First-principles data

Crystal	Space group	System	experiment	Theory	Remark	Result
ordered Sc<sub>0.5</sub>Al<sub>0.5</sub>N	R-3m, #166	-	-	SCAN	doubtful: it includes the strain energy of another functional's geometry	formation energy per atom -1.75 eV atom⁻¹
ordered Ca<sub>0.5</sub>Sr<sub>0.5</sub>TiO<sub>3</sub>	Pmm2, #25	-	-	HSE03	-	calculated min. direct gap 3.691 eV
Si<sub>3</sub>C	P3m1, #156	at 1.5 GPa	-	r2SCAN meta-GGA	-	electronic density of states near the Fermi level (within about 0.4 eV) 0.217 states/eV per atom
alpha-Zr<sub>2</sub>N<sub>2</sub>S	-	-	volume 14.43 Å³/atom (diffraction)	DFT (PBEsol)	-	volume 14.3 A^3/atom